Simulation summary

With r2SCAN, we obtain for SbSe<sub>2</sub> (C2/m, no. 12) a magnetization M of 0.00 μB per atom.

With HSE06, we obtain for Ag<sub>2</sub>MnSiSe<sub>4</sub> (Pc, no. 7) a magnetization M of 0.00 μB per atom.

Calculations on the (110) surface of Mg5In3 (Fmmm) with r2SCAN yield a surface energy γ of 0.54 J/m².

Calculations on Al<sub>3</sub>AsSe<sub>3</sub> (Cm, no. 8) with HSE06 yield a computed lowest direct bandgap of 1.98 eV.

With rev-vdW-DF2, we obtain for Ge<sub>2</sub>SeS (Pmc2<sub>1</sub>, no. 26) a volume per atom of 22.2 Å3/atom.

With r2SCAN+DMFT at 600 K with a fixed double counting, paramagnetic, we obtain for the lutetium iron boride LuFe<sub>4</sub>B (P6/mmm, no. 191) a charge gap of the paramagnetic DMFT solution of 0.0 eV, a largest single-axis instantaneous local moment from dynamical mean-field theory of 2.20 μB and a maximum persistent local moment μ<sub>loc</sub> (one Cartesian component, paramagnetic DMFT) of 1.46 μB.

With OFR2, we obtain for intermetallic MoRu<sub>2</sub> (C2/m, no. 12) a volume per atom of 14.1 Å3/atom.

With a learned potential, quasi-harmonic to first order, on a structure that the potential relaxed and DFT didn't, we obtain for half-Heusler LiMgP an orientationally averaged coefficient of linear thermal expansion α at 300 K from a machine-learned interatomic potential of 14.3 ppm/°C, a linear thermal expansivity α averaged over 300–1000 K with a machine-learned force field of 16.1 ppm/°C, a Grüneisen parameter γ at 300 K (MLIP) of 1.23, a constant-volume temperature derivative of pressure at 300 K from a machine-learned force field of 2.45 MPa/K, an axial thermal expansivity along a at T = 300 K using a machine-learned force field of 14.3 ppm/°C and an α<sub>b</sub> (300 K, MLIP) of 14.3 ppm/°C.

Calculations on Mn2Pt5Ga (Pbam) with r2SCAN yield a magnetization M of 0.00 μB per atom.

With r2SCAN, we obtain for AgAsO<sub>2</sub> (C2, no. 5) a magnetization M of 0.00 μB per atom.

Calculations on hexagonal VSi<sub>2</sub> with r2SCAN (remark: the magnetic order is undecided) yield a magnetization M of 0.06 μB per atom.

Calculations on the cesium rubidium yttrium bromide Cs<sub>2</sub>RbYBr<sub>6</sub> (Fm-3m, no. 225) with r2SCAN+rVV10 yield a volume per atom of 41.8 Å3/atom.

Calculations on orthorhombic SrHfO<sub>3</sub> (Pnma, no. 62) with HSE06 yield a computed lowest direct bandgap of 5.86 eV. In experiments on SrHfO3 (Pnma), the band gap is 6.1 eV (film, spectroscopic ellipsometry).

Calculations on the (001) surface of vanadium gallium carbide V<sub>4</sub>GaC<sub>2</sub> (Cmcm, no. 63) with r2SCAN yield a surface energy γ of 2.36 J/m².

Calculations on Sr<sub>2</sub>La<sub>2</sub>MgMnO<sub>8</sub> (Pmm2, no. 25) with r2SCAN yield a volume per atom of 13.2 Å3/atom.

Calculations on the (211) surface of cadmium tin antimonide CdSnSb<sub>2</sub> (I-42d, no. 122) with r2SCAN yield a surface energy γ of 0.46 J/m².

With r2SCAN, we obtain for the (100) surface of BeSeO<sub>4</sub> (I-4, no. 82) a surface energy γ of 0.51 J/m².

With r2SCAN, we obtain for BaBe3O4 (P-62c) a computed energy gap of 4.80 eV.

With HSE06, we obtain for the strontium scandium oxide Sr<sub>3</sub>Sc<sub>2</sub>O<sub>6</sub> (R-3c, no. 167) a computed energy gap of 5.19 eV.

Calculations on the bismuth vanadium oxide Bi<sub>4</sub>V<sub>2</sub>O<sub>11</sub> (P2<sub>1</sub>/c, no. 14) with a test of r2SCAN+U's magnetic order (no splitting calculated) (remark: not an altermagnet) yield an average altermagnetic splitting ⟨ΔE⟩ from HSE06 of 0.000 eV.

Calculations on the (100) surface of intermetallic Fe<sub>3</sub>Co (P4/mmm, no. 123) with r2SCAN yield a surface energy γ of 2.80 J/m².

Calculations on the calcium ruthenium oxide CaRuO<sub>4</sub> (P-1, no. 2) with HSE06 yield a computed energy gap of 2.23 eV.

Calculations on ferroelectric LiTaO<sub>3</sub> with r2SCAN+U yield a magnetization M of 0.00 μB per atom.

Calculations on intermetallic BaRh<sub>3</sub>Sn<sub>2</sub> (P6/mmm, no. 191) with r2SCAN yield a computed energy gap of 0.00 eV.